Calculated properties

PBEsol predicts that trigonal mercury telluride (No. 154) (under 2 GPa) has a volume of 28.3 Å³/atom. Experimentally, HgTe (F-43m) at ambient pressure has a volume of 33.85 Å³/atom (diffraction).